Calculated properties

YGaH₆ (R-3m), -1% biaxial strain in the (0001) plane by DFT-r2SCAN -> strain along the (0001) plane normal 0.457 %
TaW₄ (R-3m), +1% biaxial strain in the (11-20) plane by DFT-HSE06 -> lowest q = 0 optical phonon frequency ν_opt (minus sign if imaginary) 165.8 cm-1
Cu₂InAuSn₂ (P-4m2) by HISS -> calculated band gap 0.00 eV
ordered Sr₀.₅Ca₀.₅Br (R-3m), +3% uniaxial strain along [1-100], other dimensions held by DFT-HSE06 -> lowest q = 0 optical phonon frequency ν_opt (minus sign if imaginary) 25.80 cm-1
B7N5P2 (I-4m2), at 10 GPa by PET-OMat-S+D3(BJ) (machine-learned potential) -> average lattice thermal conductivity at 300 K 201.0 W/mK, lattice thermal conductivity perpendicular to the c axis at 300 K 252.2 W/mK, direction-averaged lattice contribution to the thermal conductivity at 300 K with every element isotopically pure 231.3 W/mK
ordered Rb₀.₅K₀.₅CaAs (P4mm) by PET-OMat-S (machine-learned potential) -> lowest q = 0 optical phonon frequency ν_opt (minus sign if imaginary) 44.70 cm-1, average lattice thermal conductivity at 300 K 0.844 W/mK, lattice thermal conductivity perpendicular to the c axis at 300 K 1.053 W/mK, κL,c(300 K) 0.425 W/mK, direction-averaged lattice contribution to the thermal conductivity at 300 K with every element isotopically pure 0.852 W/mK
Mg2PbGeAs4 (I-4) by WC (remark: without LO-TO splitting) -> highest phonon wavenumber at q = 0 (without LO–TO splitting) 305 cm-1
SrO (P63/mmc) by DFT-PBEsol -> volume per atom 16.5 Å^3/atom; vs measured: SrO (Fm-3m): volume 17.19 Å³/atom (298 K, diffraction)